Calculated properties

Compound & Symmetry & System & expt. & Theory & Remark & Result \\
\hline
BaCaCd4Sb4 & P2/m, #10 & +4.5% uniaxial strain along [010] & - & GGA-PBE & - & volume 32.1 A^3/atom \\
MgCd5Se3Te3 & P3m1, #156 & - & - & vdW-DF2 & - & computed bandgap energy 0.34 eV \\
AlBCTe & P3m1, #156 & - & - & rev-vdW-DF2 & - & density of electronic states g(E) within roughly 0.2 eV on either side of the Fermi level 0.282 states/eV per atom; average Fermi velocity 9.737 10⁵ m/s \\
HfSe2 & - & sheet & - & GGA-PBEsol & - & mean nearest-neighbour distance 2.655 angstrom; height difference Δz between the highest and lowest atoms 3.141 angstrom; a 3.708 angstrom; Hf-site bond length averaged over the 6 nearest neighbours 2.655 angstrom \\
Cs2LiIrC6N6 & Fm-3m, #225 & +1.2% biaxial strain in the (001) plane & - & LDA & - & E_strained − E_unstrained 1.479 meV/atom; direction-averaged in-plane stress σ_ip (positive for tension) 1.050 GPa \\
wurtzite CuCl & P63mc & - & CuCl (F-43m): highest zone-centre phonon 166 cm⁻¹ (4.2 K, inelastic neutron scattering) & GFN1-xTB (tight binding) & without LO-TO splitting & top zone-centre optical mode 255 1/cm \\
FeBi & Cmcm, #63 & - & - & rev-vdW-DF2 & not the ground state & ΔE_f 0.39 eV atom⁻¹ \\
Ti3CN2 & C2/m & C2/m order & - & PET-OMAD-S (machine-learned potential) & - & ΔE_f -1.67 eV atom⁻¹ \\
MgCdZn4O6 & Cm, #8 & - & - & mBJ & - & electron effective mass m* 0.35 m_e \\
CdHg6Se3Te4 & R3m, #160 & - & - & PET-OMat-S (machine-learned potential) & - & ΔE_f -0.21 eV atom⁻¹ \\
TaSe2 & P63/mmc, #194 & - & - & rev-vdW-DF2 & without LO-TO splitting & top zone-centre optical mode 259 1/cm \\
LaScAl2O6 & Imm2, #44 & - & - & rSCAN & - & computed direct gap E_g,dir 4.197 eV \\